First-principles data

When wurtzite GaAs(10-10) (space group #186) (d_slab = 6.9 Å) is calculated with HSE06@PBE, the calculated Eg (direct) is 1.846 eV. Measurements on bulk GaAs (F-43m) find a band gap of 1.43 eV (bulk).

We ran HSE06@PBE on In2PAs(11-20) (space group #156) (d_slab = 6.3 Å) and found that its calculated Eg (direct) is 1.942 eV.

When paraguanajuatite (Bi2Se3) is calculated with PBE0@PBE, the calculated Eg (direct) is 1.264 eV. Measurements on it find a band gap of 0.27 eV (tetradymite, 298 K).

We ran HSE06 on gamma-SnF2(001) (space group #92) (d_slab = 10.2 Å) and found that its calculated Eg (direct) is 3.930 eV.

We ran HSE03 on the (11-20) surface of CdZnSeTe (space group P3m1) (8.7 Å film) and found that its calculated Eg (direct) is 2.124 eV.

We ran r²SCAN+D4 on the (11-20) surface of delafossite CuGaO2 (space group R-3m) (5.9 Å film) and found that its calculated Eg (direct) is 1.019 eV. In the lab, bulk CuGaO2 (Pna21) shows a band gap of 1.47 eV (powder, diffuse reflectance absorption edge).

We ran GLLB-SC on Sr2SeS(110) (space group #123) (d_slab = 9.3 Å) and found that its calculated Eg (direct) is 4.943 eV.

When cristobalite-type AlPO4(100) (space group #82) (d_slab = 7.6 Å) is calculated with PBE0@PBE, the calculated Eg (direct) is 6.253 eV.

We ran BLYP on the (110) surface of C (space group Fd-3m) (5.0 Å film, hydrogen-capped) (remark: doubtful) and found that its calculated Eg (direct) is 3.480 eV. In the lab, bulk C (diamond, Fd-3m) shows a smallest direct gap of 7.3 eV.

When YSc3In2N6(100) (space group #12) (d_slab = 9.8 Å) is calculated with PBEsol (remark: doubtful: the gap is so narrow that the bands may be crossed or inverted), the calculated Eg (direct) is 0.038 eV.

When Zn3SeTe2(11-20) (space group #156) (d_slab = 4.3 Å) is calculated with HSE06@PBE, the calculated Eg (direct) is 3.263 eV.

When BaGa2As2(010) (space group #14) (d_slab = 20.2 Å) is calculated with HSE06@PBE, the calculated Eg (direct) is 1.244 eV.

We ran HSE06@PBE on RbAuO (space group #139) and found that its calculated Eg (direct) is 2.936 eV.

When InScAl2O6(010) (space group #14) (d_slab = 7.7 Å) is calculated with r²SCAN, the calculated Eg (direct) is 3.006 eV.

When InGaAlAs3(11-20) (space group #156) (d_slab = 4.2 Å) is calculated with LDA, the calculated Eg (direct) is 1.824 eV.

When GeSe2O6(010) (space group #14) (d_slab = 7.0 Å) is calculated with HSE06@PBE, the calculated Eg (direct) is 5.018 eV. Measurements on bulk GeSe2O6 (P21/c) find a band gap of 5.27 eV (powder, optical diffuse reflectance).